Calculated properties

Calculations on Sb2CS (space group R3m) with PBEsol (remark: doubtful; without LO-TO splitting) yield a highest optical phonon frequency at Γ of 515 cm^-1.
With PET-OMAD-S (machine-learned potential), we obtain for orthorhombic ZrTa2 (space group Fmmm) (remark: without LO-TO splitting) a highest optical phonon frequency at Γ of 135 cm^-1.
With GFN1-xTB (tight binding), we obtain for rutile TiO2 (space group P42/mnm) (+2.25% biaxial strain in the (001) plane, other dimensions held) (remark: without LO-TO splitting) a highest optical phonon frequency at Γ of 617 cm^-1. In the lab, unstrained TiO2 (P42/mnm) shows a highest zone-centre phonon of 828 cm⁻¹ (300 K, polarised Raman).
Calculations on CaAuAs (space group P63/mmc) (+2% biaxial strain in the (10-10) plane) with PET-OMat-S (machine-learned potential) (remark: without LO-TO splitting) yield a highest optical phonon frequency at Γ of 194 cm^-1.
With PBE, we obtain for a two-dimensional structure of CrS2 (chromium disulfide) (remark: without LO-TO splitting) a highest optical phonon frequency at Γ of 504 cm^-1.
Calculations on Cu2BaGeO4 (space group P-3m1) with MACE-MPA-0 (machine-learned potential) (remark: without LO-TO splitting) yield a highest optical phonon frequency at Γ of 712 cm^-1.
Calculations on rhombohedral WCo3Si4 (space group R3) with SevenNet-l3i5 (machine-learned potential) (remark: without LO-TO splitting) yield a highest optical phonon frequency at Γ of 440 cm^-1.
With PBE+D3(BJ), we obtain for 3R-MoSe2 (space group R3m) (+1.5% biaxial strain in the (0001) plane, other dimensions held) (remark: without LO-TO splitting) a highest optical phonon frequency at Γ of 341 cm^-1. In the lab, MoSe2 (bilayer, P63/mmc) shows a highest zone-centre phonon of 354 cm⁻¹ (few layers, 2 layers, 4 K, near-resonant Raman).
With PBEsol, we obtain for fluorite-type CoSi2 (space group Fm-3m) (-1.6% biaxial strain in the (001) plane) (remark: without LO-TO splitting) a highest optical phonon frequency at Γ of 360 cm^-1.
With MACE-MPA-0 (machine-learned potential), we obtain for trigonal ordered Cd0.5Zn0.5Se0.5Te0.5 (space group P3m1) (remark: without LO-TO splitting) a highest optical phonon frequency at Γ of 182 cm^-1.
Calculations on rock-salt tin antimonide ((001)-plane biaxial strain: +2.4%, cell clamped out of plane) with PBE+D3(BJ) (remark: without LO-TO splitting) yield a highest optical phonon frequency at Γ of 95 cm^-1.
Calculations on beta-tin with GFN1-xTB (tight binding) (remark: without LO-TO splitting) yield a highest optical phonon frequency at Γ of 207 cm^-1. When Sn (I41/amd) is measured, the highest zone-centre phonon is 132.5 cm⁻¹ (β-Sn, Γ5 mode, neutron scattering).
With PET-OMAD-S (machine-learned potential), we obtain for orthorhombic KLaTi2O6 (space group Amm2) ((001) plane strained biaxially by +0.5%) (remark: without LO-TO splitting) a highest optical phonon frequency at Γ of 698 cm^-1.
Calculations on orthorhombic Nb2S5 (space group Cmmm) with PET-MAD-S 1.6 (machine-learned potential) (remark: without LO-TO splitting) yield a highest optical phonon frequency at Γ of 386 cm^-1.
Calculations on hexagonal B2NP (space group P-6m2) with rev-vdW-DF2 (remark: without LO-TO splitting) yield a highest optical phonon frequency at Γ of 1340 cm^-1.
Calculations on 3R-cuprous aluminate with PBE (remark: without LO-TO splitting) yield a highest optical phonon frequency at Γ of 731 cm^-1. Experiment gives it a highest zone-centre phonon of 767 cm⁻¹ (delafossite, powder, Raman spectroscopy).
Calculations on tetragonal IrCuAl2 (space group P4/mmm) ((100) plane strained biaxially by -3%) with PET-OMat-S (machine-learned potential) (remark: without LO-TO splitting) yield a highest optical phonon frequency at Γ of 358 cm^-1.
With SevenNet-l3i5 (machine-learned potential), we obtain for CoNi3W8 (space group Pm-3m) (remark: without LO-TO splitting) a highest optical phonon frequency at Γ of 252 cm^-1.
Calculations on hexagonal perovskite cesium magnesium chloride with LDA (remark: without LO-TO splitting) yield a highest optical phonon frequency at Γ of 423 cm^-1.
With PET-OMAD-S (machine-learned potential), we obtain for trigonal Sc3Ta2 (space group P3m1) (remark: without LO-TO splitting) a highest optical phonon frequency at Γ of 200 cm^-1.
With optB88-vdW, we obtain for trigonal HfTe2 (hafnium ditelluride) (space group P-3m1) (uniaxial [1-100] strain of -4.5%, laterally clamped) (remark: without LO-TO splitting) a highest optical phonon frequency at Γ of 180 cm^-1.
With PET-OMAD-S (machine-learned potential), we obtain for trigonal Te (space group P3121) (-1.5% uniaxial strain along [11-20]) (remark: without LO-TO splitting) a highest optical phonon frequency at Γ of 123 cm^-1. As measured, unstrained Te (hexagonal (trigonal) tellurium, P3121) has a highest zone-centre phonon of 141.1 cm⁻¹ (Raman).
Calculations on VTaC2 (space group P4/mmm) with SevenNet-l3i5 (machine-learned potential) (remark: without LO-TO splitting) yield a highest optical phonon frequency at Γ of 674 cm^-1.
With r2SCAN, we obtain for monoclinic GeSO3 (space group P21/m) (remark: without LO-TO splitting) a highest optical phonon frequency at Γ of 939 cm^-1.
Calculations on monoclinic MgPt3N3F3 (space group Pm) with PET-MAD-S 1.6 (machine-learned potential) (remark: without LO-TO splitting) yield a highest optical phonon frequency at Γ of 837 cm^-1.
Calculations on rhombohedral C (carbon) (space group R-3m) with GFN1-xTB (tight binding) (remark: without LO-TO splitting) yield a highest optical phonon frequency at Γ of 1504 cm^-1. Experiment gives C (diamond, Fd-3m) a highest zone-centre phonon of 1332 cm⁻¹ (single crystal, T2g, Raman).
Calculations on hexagonal PdS (palladium sulfide) (space group P63/mmc) with r2SCAN (remark: without LO-TO splitting) yield a highest optical phonon frequency at Γ of 213 cm^-1. Experimentally, PdS (tetragonal PdS, P42/m) has a highest zone-centre phonon of 400.1 cm⁻¹ (ceramic, 10 K, Raman scattering).
Calculations on ZrSiO4 (space group P21/c) with r2SCAN (remark: without LO-TO splitting) yield a highest optical phonon frequency at Γ of 851 cm^-1. As measured, ZrSiO4 (zircon, tetragonal, I41/amd) has a highest zone-centre phonon of 1008 cm⁻¹ (Raman spectroscopy).
Calculations on rhombohedral MgSnN2 (magnesium tin nitride) (space group R3m) ((11-20)-plane biaxial strain: +3%, cell clamped out of plane) with PET-MAD-S 1.6 (machine-learned potential) (remark: without LO-TO splitting) yield a highest optical phonon frequency at Γ of 661 cm^-1.
Calculations on GeSi2 (space group Imm2) with r2SCAN (remark: without LO-TO splitting) yield a highest optical phonon frequency at Γ of 487 cm^-1.
Calculations on hexagonal SnReS4 (space group P-6m2) with optB88-vdW (remark: without LO-TO splitting) yield a highest optical phonon frequency at Γ of 390 cm^-1.
With PBEsol, we obtain for AlTaO4 (space group Cmmm) (remark: without LO-TO splitting) a highest optical phonon frequency at Γ of 841 cm^-1.